[HSEsol] VZr2B4 (Immm, #71): electronic density of states near the Fermi level (within about 0.2 eV) = 0.348 states/eV per atom
[HSE06+D3] CdPSeS2 (C2/m, #12): volume per atom = 23.8 Å3/atom
[r²SCAN+D3(BJ)-ATM] ZnAg2SiS4 (I-4, #82), +0.8% axial strain in the [110] direction: calculated energy band gap = 2.16 eV [measured: unstrained ZnAg2SiS4 (Pc): optical gap = 3.28 eV]
[LDA] In2Ga5P4As3 (Cm): electron effective mass = 0.05 m_e
[SCAN] In2AuPd2 (P3m1, #156): electronic density of states near the Fermi level (within about 0.2 eV) = 0.373 states/eV per atom
[HSE] potassium iododichloride (R-3m, #166), using the RbICl2 cell parameters: mean NN distance = 2.819 Å, average nearest-neighbor distance at the 14-coordinate K site = 3.879 Å
[PET-OMAD-S (machine-learned potential)] AlAgSiO4 (I-4, #82) (remark: without LO-TO splitting): ω_max(Γ) = 928 cm^-1
[GGA-PBEsol] TaHfMoP3 (R3): Hill shear modulus = 128.2 GPa, E_VRH = 316.0 GPa, second-order elastic constant C11 = 291.9 GPa, second-order elastic constant C12 = 104.8 GPa, second-order elastic constant C13 = 151.3 GPa, second-order elastic constant C33 = 418.1 GPa
[HSE] AlV5 (Cmmm, #65): formation energy per atom = -0.17 eV per atom
[rVV10] GaAl3N3P (P3m1) (remark: doubtful: the cell is unstable against strain in DFT): second-order elastic constant C11 = 222.2 GPa, second-order elastic constant C12 = 85.19 GPa, second-order elastic constant C13 = 17.75 GPa, second-order elastic constant C33 = 76.54 GPa, second-order elastic constant C44 = -32.19 GPa
[rev-vdW-DF2] elemental nitrogen (P63/mmc, #194), +1.5% axial strain in the [11-20] direction (remark: without LO-TO splitting): ω_max(Γ) = 2366 cm^-1 [measured: unstrained N2 (Pa-3): highest zone-centre phonon = 2328 cm⁻¹ (Raman)]
[r²SCAN] Mg3ZnS2Se2 (C2): mean electronic dielectric constant ε∞ = 4.415, polarization-averaged long-wavelength refractive index = 2.101